trigonal SnO₂ (tin(IV) oxide) (P3₁21, no. 152), at 5 GPa by rigid-ion Morse (force field) → V/N 13.4 Å³ per atom; vs experiment: SnO2 (P42/mnm) at ambient pressure: volume = 11.91 Å³/atom (diffraction)
trigonal ordered W₀.₂₅Mo₀.₇₅N (P3m1, no. 156), P3m1 order with 12% unlike pairs by LDA → V/N 9.7 Å³ per atom
tetragonal FeRuSi₄ (P4/mmm, no. 123) by AM05 → electronic density of states near the Fermi level (within about 0.2 eV) 0.568 states/eV per atom
tetragonal BiFeZr₂Te₂ (P4̄m2, no. 115), +3% biaxial strain in the (001) plane by r²SCAN → net magnetic moment μ 0.30 μB/atom
rhombohedral InYN₂ (R3̄m, no. 166) by PET-OMAD-S+D3(BJ) (machine-learned potential) → formation energy -1.00 eV per atom
orthorhombic Cr₈Ni₃MnO₁₆ (Pmm2, no. 25) by PBE+U → net magnetic moment μ 0.11 μB/atom
FeNi2 (Cmcm) by GGA-PBEsol → net magnetic moment μ 1.33 μB/atom; vs experiment: FeNi2 (alloy, Fm-3m): saturation moment per atom = 1.444 μB (2 K, SQUID)
orthorhombic AlGaInP₃ (Imm2, no. 44) by SevenNet-0 (machine-learned potential) → formation energy -0.42 eV per atom
monoclinic ordered Sn₀.₂₅Si₀.₇₅S₂ (C2, no. 5) by GGA-PBE → V/N 24.9 Å³ per atom
MnCo2Al (I4/mmm) by GGA-PBEsol → mass per unit volume 7.473 g/cc, ⟨d_NN⟩ 2.454 Å, a-axis lattice constant 3.733 Å, lattice constant c 6.370 Å, average nearest-neighbor distance at the 8-coordinate Co site 2.454 Å
HgPbSeTe (R3m) by PBE+D3(BJ) (remark: without LO-TO splitting) → highest-frequency Γ mode without LO–TO splitting 152 1/cm
cubic Ag (metallic silver) (Fm3̄m, no. 225) by GGA-PBE → a-axis lattice constant 4.149 Å, mass per unit volume 10.03 g/cc, ⟨d_NN⟩ 2.934 Å, shortest Ag nearest-neighbor distance 2.934 Å; vs experiment: a = 4.08 Å, density = 10.49 g/cm³ (at STP)
orthorhombic ZnCdSiO₄ (Pmc2₁, no. 26) by CHGNet 0.3.0 (machine-learned potential) → V/N 10.3 Å³ per atom
rhombohedral ordered Ta₀.₅Nb₀.₅C (R3̄m, no. 166) by LDA → electronic density of states near the Fermi level (within about 0.2 eV) 0.338 states/eV per atom, average Fermi velocity 7.449 10⁵ m/s
spinel cadmium thiochromite, no spin by r²SCAN → a-axis lattice constant 10.05 Å, mass per unit volume 4.512 g/cc, ⟨d_NN⟩ 2.378 Å; vs experiment: CdCr2S4 (spinel, Fd-3m): a = 10.19 Å, density = 4.23 g/cm³
TaSe2, sheet, -3% uniaxial strain along a shortest lattice vector by LDA → electronic density of states near the Fermi level (within about 0.2 eV) 0.800 states/eV per atom, total energy per atom referenced to zero strain 10.12 meV per atom, uniaxial membrane stress (negative in compression) -3.172 N/m
3C-carborundum by GGA-PBE → modulus of rigidity (Hill average) 184.7 GPa, VRH-averaged elastic modulus E 429.7 GPa, elastic stiffness c11 382.1 GPa, elastic stiffness c12 127.9 GPa, elastic stiffness c44 237.3 GPa; vs experiment: shear modulus = 168 GPa (β, ZnS type), Young's modulus = 480 GPa (β (3C), single crystal, whiskers, along whisker axis), C11 = 390 GPa (cubic), C12 = 142 GPa (β, single crystal, 298 K), C44 = 236 GPa
rhombohedral KO₃Br (R3m, no. 160), -3% biaxial strain in the (0001) plane by GLLB-SC → electron effective mass m* 1.03 m_0
rhombohedral Ta₃Hf₂C₅ (R3̄m, no. 166), -2% biaxial strain in the (0001) plane by SevenNet-l3i5 (machine-learned potential) → total energy per atom referenced to zero strain 15.08 meV per atom, mean biaxial stress (tension positive) -10.51 GPa
CaSn3O4, sheet, on the lattice of PbSn3O4 by vdW-DF-cx (remark: doubtful) → EA 2.92 eV
orthorhombic Ni₃Fe₅ (C222, no. 21), -1% biaxial strain in the (001) plane by EAM (force field) (remark: doubtful: it relaxed to a cell whose proportions differ from the given one's by over 8%) → V/N 10.7 Å³ per atom
tetragonal TiSrN₂ (P4/nmm, no. 129), at 20 GPa by GW (G0W0 from PBE) → calculated VBM–CBM gap 1.65 eV; vs experiment: TiSrN2 (P4/nmm) at ambient pressure: band gap = 1.63 eV (polycrystal, optical absorption edge)
orthorhombic ordered Hf₀.₂₅Zr₀.₅Ti₀.₂₅N (Pmm2, no. 25), -2% biaxial strain in the (001) plane by GGA-PBEsol → V/N 10.8 Å³ per atom
trigonal Hg₂CdSeTe₂ (P3m1, no. 156), +3.6% shear strain between [1-100] and [11-20] by GGA-PBE (remark: without LO-TO splitting) → highest-frequency Γ mode without LO–TO splitting 148 1/cm
CuAu-I ordered In₀.₅Ga₀.₅As, at 4.5 GPa by LDA → lowest zone-center optical phonon frequency (negative if imaginary) 43.50 1/cm
chalcopyrite InGaP2 (I-42d), +3% biaxial strain in the (001) plane, other dimensions held by GGA-PBEsol → ⟨d_NN⟩ 2.455 Å, shortest Ga–X distance (X in the first shell) 2.411 Å, distance from Ga to its farthest first-shell neighbor 2.411 Å
hcp cobalt metal (P6₃/mmc, no. 194), -1% uniaxial strain along [0001] by EAM (force field) → V/N 11.1 Å³ per atom; vs experiment: unstrained Co (P63/mmc): volume = 11.08 Å³/atom (diffraction)
tetragonal Ca₂BaPAs (P4mm, no. 99), -1.6% biaxial strain in the (100) plane by SevenNet-l3i5 (machine-learned potential) → total energy per atom referenced to zero strain 3.072 meV per atom, mean biaxial stress (tension positive) -0.840 GPa
rocksalt yttrium monosulphide (Fm3̄m, no. 225) by GGA-PBE → electronic density of states near the Fermi level (within about 0.2 eV) 0.465 states/eV per atom, average Fermi velocity 8.568 10⁵ m/s
SnHfGe2 (R3m) by PET-OMat-S (machine-learned potential) → lowest zone-center optical phonon frequency (negative if imaginary) 21.38 1/cm
rosiaite-type lead metaantimonate, +2.4% biaxial strain in the (10-10) plane by r2SCAN+rVV10+SOC → calculated minimum vertical band gap 2.853 eV
rhombohedral Al₂BiScO₆ (R3, no. 146), +0.8% uniaxial strain along [0001] by GGA-PBE → V/N 10.8 Å³ per atom